DFT results

CaC2-I (I4/mmm) / DFT (PBEsol) / calculated smallest direct gap: 2.144 eV
half-Heusler LiZnAs (F-43m) / GW (G₀W₀@PBE) / calculated smallest direct gap: 1.420 eV; vs measured: band gap = 1.5 eV (direct)
2H-ZnS, under biaxial strain of +3% in the (0001) plane / hybrid DFT (HSE06) / calculated smallest direct gap: 3.324 eV; vs measured: unstrained ZnS (2H, P63mc): band gap = 3.91 eV (2 K, gap at Gamma)
cubic BAs, under biaxial strain of +2.4% in the (110) plane / PBE0@PBE / calculated smallest direct gap: 4.233 eV; vs measured: unstrained BAs (zinc blende, F-43m): smallest direct gap = 4.12 eV (300 K, spectroscopic ellipsometry)
ordered In0.5Al0.5P (P-4m2) / DFT (r2SCAN) / calculated smallest direct gap: 2.123 eV; vs measured: In0.5Al0.5P (alloy, F-43m): smallest direct gap = 2.69 eV (film, 5 K)
antifluorite Na2O, [001] axis strained uniaxially by -2% / GW (G₀W₀@PBE) / calculated smallest direct gap: 3.718 eV
zinc-blende BeSe (F-43m), +0.75% uniaxial strain along [111] / GW (G₀W₀@PBE) / calculated smallest direct gap: 5.735 eV; vs measured: unstrained BeSe (zincblende, F-43m): smallest direct gap = 5.5 eV (direct gap at zone centre)
vacancy-ordered double perovskite Cs2TeCl6 / hybrid DFT (HSE06) / calculated smallest direct gap: 3.658 eV
Ga2AlSbAs2 (I-4m2) / rSCAN / calculated smallest direct gap: 0.725 eV
GeC (R-3m) / HSE06@PBE / calculated smallest direct gap: 2.647 eV
InGaN2 (R-3m) / DFT (PBEsol) / calculated smallest direct gap: 0.609 eV; vs measured: In0.5Ga0.5N (alloy, wurtzite, P63mc): band gap = 1.75 eV (film, 295 K, optical absorption)
beta-cristobalite SiO2 (I-42d), +2.25% biaxial (001) strain at constant perpendicular cell length / PBE+D3(BJ) / calculated smallest direct gap: 6.495 eV; vs measured: unstrained SiO2 (P42/mnm): optical gap = 8.75 eV (single crystal, 290 K, optical absorption threshold)
ZnO (F-43m), +1.5% biaxial strain in the (001) plane, other dimensions held / GW (G₀W₀@PBE) / calculated smallest direct gap: 1.676 eV; vs measured: unstrained ZnO (zinc blende, F-43m): band gap = 3.27 eV
LiF (Fm-3m), at 1.5 GPa / GW (G₀W₀@PBEsol) / calculated smallest direct gap: 13.67 eV; vs measured: LiF (rock salt, Fm-3m) at ambient pressure: band gap = 13.7 eV (mostly low-temperature values)
w-BN, at p = 2.5 GPa / HSE06@PBE / calculated smallest direct gap: 10.03 eV; vs measured: BN (hexagonal (h-BN), P63/mmc): smallest direct gap = 6.45 eV (film, doped, 300 K, photocurrent excitation spectroscopy)
B2AsSb (P-4m2) / HSE03 / calculated smallest direct gap: 1.319 eV
periclase (MgO) / DFT (PBE) / calculated smallest direct gap: 4.711 eV; vs measured: band gap = 7.7 eV (direct, optical)
hexagonal La2O3 (P-3m1), -1.2% uniaxial strain along [0001] / LAK / calculated smallest direct gap: 4.438 eV; vs measured: La2O3 (C-form, Ia-3): optical gap = 5.6 eV (film, onset of strong absorption, UV absorption edge)
PbZnS2 (P-4m2) / HSE06@PBE / calculated smallest direct gap: 2.206 eV
zinc-blende AlAs / GW (G₀W₀@PBEsol) / calculated smallest direct gap: 2.902 eV; vs measured: smallest direct gap = 3.03 eV (zincblende, 300 K, excitonic gap, photoluminescence)
antifluorite Na2S, under biaxial strain of -1.5% in the (110) plane / PW91 / calculated smallest direct gap: 2.506 eV
beta-SiC, [111] axis strained uniaxially by +3% / hybrid DFT (HSE06) / calculated smallest direct gap: 5.504 eV; vs measured: unstrained SiC (3C, F-43m): smallest direct gap = 6.0 eV (298 K)
Li3As (Fm-3m), same cell size and shape as Li3Sb / PBE0 / calculated smallest direct gap: 2.692 eV
zinc-blende BP, -1.5% axial strain along [110] at fixed cross-section / hybrid DFT (HSE06) / calculated smallest direct gap: 4.149 eV; vs measured: BP (F-43m): smallest direct gap = 4.25 eV (film, photo- and electroreflectance)